Computed values

crystal & symmetry & case & method & remark & result & expt. \\
\hline
orthorhombic CoB(210)/orthorhombic Bi$_{2}$GeO$_{5}$(100) & - & - & r2SCAN+rVV10 with HSE06 band edges & this method failed a lab check: a barrier's change between two metals on one substrate & electron barrier 0.917 eV; hole barrier 2.61 eV & - \\
F-43m ScNiSb(110) on R3c BiAlO3(11-20) & - & - & r2SCAN+rVV10 & - & shortest distance across 2.00 Å & - \\
cubic HoMg(110) with a tetragonal PdHg(110) overlayer & - & - & r2SCAN+rVV10 & - & work of separation 2.74 J/m²; shortest distance across 2.71 Å; contact potential 0.709 eV & - \\
cubic GaAs(110) with a rhombohedral RbLaO$_{2}$(10$\bar{1}$4) overlayer & - & - & r2SCAN+rVV10 & - & work of separation 0.567 J/m²; shortest distance across 1.83 Å; interface dipole -2.10 eV & - \\
P42/mnm TaO2(100) on Cmc21 Si2N2O(010), fit 4 & - & - & r2SCAN+rVV10 with HSE06 band edges & this method failed a lab check: a barrier's change between two metals on one substrate & electron barrier 3.83 eV; hole barrier 2.82 eV & - \\
β-Ga$_{2}$O$_{3}$/β-Al$_{1.25}$In$_{0.5}$Ga$_{0.25}$O$_{3}$ heterojunction on β-Ga$_{2}$O$_{3}$(010) & - & - & a dielectric-dependent hybrid + SOC & - & electron barrier from the first layer into the second 0.429 eV; calculated first layer's gap 5.04 eV; calculated second layer's gap 5.59 eV & - \\
Pm-3m Na3OCl(100) on Fm-3m PbSe(100) & - & - & r2SCAN+rVV10 with HSE06 band edges & - & valence offset (film less substrate) -2.36 eV; conduction offset (film less substrate) 0.991 eV & - \\
zinc-blende GaAs & F-43m & - & r2SCAN+rVV10 & - & formation energy -0.4 eV per atom & formation enthalpy -0.369 eV/atom (298 K) \\
monoclinic Bi$_{2}$O$_{3}$(010)/hexagonal AlN(11$\bar{2}$0) stack & - & - & r2SCAN+rVV10 with HSE06 band edges & - & valence offset (film less substrate) 0.401 eV; conduction offset (film less substrate) -2.18 eV & - \\
orthorhombic SrZrO$_{3}$(001) with a cubic Ni$_{3}$Ge(110) overlayer & - & - & r2SCAN+rVV10 & - & shortest distance across 1.89 Å; interface dipole 1.54 eV & - \\
single-layer SnO contacted by Sb(01$\bar{1}$2) & - & - & r2SCAN+rVV10 with HSE06 band edges & this method failed a lab check: a barrier's change between two contacts, against spectra & electron barrier 1.88 eV; hole barrier 2.11 eV & - \\
AgNbO3/NaNbO3 on BiGa0.5Sc0.5O3(001) & - & - & a dielectric-dependent hybrid + SOC & - & hole barrier from the first layer into the second 0.723 eV; calculated first layer's gap 2.27 eV; calculated second layer's gap 3.29 eV & - \\
MoPt2-type VNi$_{2}$ & - & (110) surface, spin-restricted & DFT-r2SCAN & - & surface energy 2.5 J/m² & - \\
Sr$_{2}$YNbO$_{6}$ & P2$_{1}$/c, No. 14 & (111) surface & DFT-r2SCAN & - & surface energy 1.2 J/m² & - \\
Fd-3m LaNi2(111) on Pnma GeSe(100) & - & - & r2SCAN+rVV10 & - & shortest distance across 2.26 Å; interface dipole -0.774 eV & - \\
Si0.21875Ge0.78125/Si0.75Ge0.25 on Si0.21875Ge0.78125(001) & - & - & HSE06 + SOC & - & electron barrier from the first layer into the second -0.540 eV; hole barrier from the first layer into the second 0.292 eV; calculated first layer's gap 0.933 eV; calculated second layer's gap 0.685 eV & - \\
cubic Mg$_{3}$P$_{2}$(110) with a cubic AlAs(110) overlayer & - & - & r2SCAN+rVV10 & - & work of separation 0.894 J/m²; shortest distance across 2.36 Å; interface dipole 1.06 eV & - \\
cubic ScNiSb(110) with a tetragonal CuInSe$_{2}$(110) overlayer & - & - & r2SCAN+rVV10 & - & work of separation 1.85 J/m²; shortest distance across 2.39 Å; interface dipole 0.771 eV & - \\
tetragonal ThOS(001) with a cubic MgS(100) overlayer & - & - & r2SCAN+rVV10 & - & work of separation 0.299 J/m²; shortest distance across 2.91 Å; interface dipole 0.0446 eV & - \\
cubic GaAs(100)/orthorhombic SrSnO$_{3}$(010) stack, coincidence cell 2 & - & - & r2SCAN+rVV10 with HSE06 band edges & - & valence offset (film less substrate) 1.86 eV; conduction offset (film less substrate) -0.409 eV & - \\
hexagonal InGaO$_{3}$(0001) with a cubic Ca(111) overlayer & - & - & r2SCAN+rVV10 & - & shortest distance across 2.17 Å; interface dipole -1.16 eV & - \\
YMoN3 & C2/c & - & DFT-r2SCAN & - & shear modulus 43 GPa; Young's modulus 105 GPa & - \\
Pm-3m RuAl(110) on Pm-3m ScRh3(100) & - & - & r2SCAN+rVV10 & - & work of separation 4.52 J/m²; shortest distance across 2.37 Å; contact potential -0.168 eV & - \\
cubic CdF$_{2}$(110)/hexagonal GaN(11$\bar{2}$0) stack, coincidence cell 3 & - & - & r2SCAN+rVV10 with HSE06 band edges & - & valence offset (film less substrate) -3.54 eV; conduction offset (film less substrate) -1.51 eV & - \\
orthorhombic CuSbS$_{2}$(001)/cubic RbI(100) stack & - & - & r2SCAN+rVV10 with HSE06 band edges & - & valence offset (film less substrate) 1.05 eV; conduction offset (film less substrate) -1.92 eV & - \\
Ta$_{0.6}$Al$_{0.4}$O$_{2.1}$–GaN interface & - & - & DFT-r2SCAN & a learned potential made the glass & insulator density 5.59 g/cm³; insulator's optical permittivity 3.30 & - \\
hexagonal LaCu$_{2}$(10$\bar{1}$1) with a monoclinic Ta$_{2}$Te$_{3}$(20$\bar{1}$) overlayer & - & - & r2SCAN+rVV10 & - & work of separation 1.19 J/m²; shortest distance across 2.62 Å; contact potential 1.63 eV & - \\
tetragonal CuGaS$_{2}$(110) with a monoclinic ZrSe$_{3}$(001) overlayer & - & - & r2SCAN+rVV10 & - & work of separation 0.346 J/m²; shortest distance across 2.81 Å; interface dipole -0.349 eV & - \\
Fm-3m Ir(111) on I4/mcm Co2B(101), fit 2 & - & - & r2SCAN+rVV10 & - & work of separation 5.16 J/m²; shortest distance across 2.11 Å; contact potential 1.03 eV & - \\
tetragonal HfGeO$_{4}$(001) with an orthorhombic Ta$_{3}$I$_{7}$(001) overlayer & - & - & r2SCAN+rVV10 & - & work of separation 0.189 J/m²; shortest distance across 3.16 Å; interface dipole -0.517 eV & - \\
rhombohedral RbTbSe$_{2}$(10$\bar{1}$4) with a hexagonal Mg(0001) overlayer, coincidence cell 2 & - & - & r2SCAN+rVV10 & this method failed a lab check: work of separation & work of separation 0.425 J/m² & - \\
orthorhombic CaTiO3 & Pnma & - & DFT-r2SCAN & - & bulk modulus 191 GPa & bulk modulus 167.1 GPa (polycrystal, pulse-echo ultrasonics) \\